Computed values

Sc₂TaNbSe₈ in C2, no. 5 by PBEsol => density of states within about 0.4 eV of the Fermi energy 0.188 states/eV per atom, VRH shear modulus G 30.80 GPa, E_Hill 80.82 GPa, Poisson's ratio (Hill) 0.312, longitudinal sound velocity vl (polycrystalline) 4.261 km s⁻¹, polycrystalline transverse sound velocity 2.227 km s⁻¹
CsCl-type RhIn, under biaxial strain of -1.6% in the (110) plane by HISS => V/N 15.9 Å³/atom [lab value: unstrained RhIn (Pm-3m): volume 16.32 Å³/atom (diffraction)]
Ca₃Al₂GaSi₂NbO₁₄ in C2, no. 5 by PBEsol (remark: doubtful) => harmonic mean of the directional hole effective masses 3.185 m0
MnP-type platinum silicide, -2% uniaxial deformation along [001] by MACE-MPA-0 (machine-learned potential) => energy difference ΔE with respect to the unstrained lattice 3.293 meV per atom, uniaxial normal stress (compression negative) -3.422 GPa
AuSb in I4/mmm, no. 139 by r²SCAN => density of states within about 0.2 eV of the Fermi energy 0.448 states/eV per atom, avg. Fermi velocity vF 10.32 10⁵ m/s, free-carrier plasma energy averaged over all directions 7.981 eV, ωp (basal plane) 9.038 eV, Drude plasma frequency for light polarized along c 5.267 eV, ρ × λ (directional average) 10.06 10⁻¹⁶ Ω m²
SrMg₂PtGe in I4mm, no. 107 by PBEsol => B0 61 GPa
AlBN2 in Pm by rev-vdW-DF2 => lowest zone-centre optic mode frequency (negative when imaginary) 273.5 cm⁻¹, average lattice thermal conductivity at room temperature 67.42 W m-1 K-1, average lattice thermal conductivity of the isotopically pure crystal at room temperature 68.17 W m-1 K-1
Cd₄Hg₂S₃TeSe₂ in Cm, no. 8, -3.6% biaxial strain parallel to (001), zero out-of-plane strain by SevenNet-0 (machine-learned potential) (remark: without LO-TO splitting) => highest optical phonon frequency at Γ 294 cm⁻¹